DFT results

| Formula | Symmetry | System | Method | Remark | Result | observed |
|---|---|---|---|---|---|---|
| β-Si3N4 | - | - | SevenNet-l3i5 (machine-learned potential) | - | formation energy -1.14 eV per atom | formation enthalpy -828 kJ/mol (powder, 298.15 K, fluorine combustion calorimetry) |
| HgZn3Se2Te2 | Pmm2 | neutral Te vacancy (next to 2 Hg and 2 Zn), 32-atom cell, from the pure elements | SCAN | doubtful: it includes the strain energy of another functional's geometry | formation energy 1.29 eV | - |
| In3PAsSb | Cm | (010) surface, 4.4 Å film | r²SCAN | - | mean distance to the nearest neighbour 2.569 Å; distance between the film's outermost nuclei 3.289 Å; shortest distance between two atoms 2.491 Å | - |
| ordered PbSi1.5Ge2.5 | Imm2, #44 | - | PET-OMAD-S (machine-learned potential) | - | shear modulus (Hill average) 28.68 GPa; Young's modulus (Hill average) 73.69 GPa; highest zone-centre vibration of the computed cell 374.8 cm⁻¹; Poisson's ratio (Hill average) 0.285; longitudinal speed of sound in a polycrystal 4.062 km/s; transverse speed of sound in a polycrystal 2.228 km/s | - |
| Ag1 Cu1 Ni1 Sn1 | F-43m, #216 | (110) surface plane, 6.7 Å film | PET-OMat-S (machine-learned potential) | - | surface energy 0.91 J/m² | - |
| Al1 F6 K2 Na1 | Fm-3m, #225 | neutral fluorine vacancy, 40-atom cell, from the pure elements | r²SCAN | - | formation energy 7.17 eV | - |
| Al1 In1 La2 N12 Sc8 | C2/m, #12 | - | HSE | - | calculated band gap 1.58 eV | - |
| TaNbN2 | Pmc21 | (010) surface, 11.5 Å film | GGA-PBE | - | calculated band gap 0.00 eV | - |
| Al1 Co1 | R-3m, #166 | (11-20) surface plane, 8.1 Å film | GGA-PBEsol | - | density of states within about 0.2 eV of the Fermi level 0.937 states/eV per atom; spin polarisation near the Fermi level -44.44 %; largest spin moment on one atom 1.116 μB | - |
| Pd2SiGe | Pmc21 | (010) surface, 12.3 Å film | r²SCAN | - | work function 4.31 eV | - |
| Ge1 S2 | Ibam, #72 | - | PBE+D3(BJ) | - | volume 25.3 Å³ per atom | Ge1 S2 (I-42d): volume 22.88 Å³/atom (diffraction) |
| Hf1 Se2 | - | sheet | optB88-vdW | - | electron affinity 5.16 eV | - |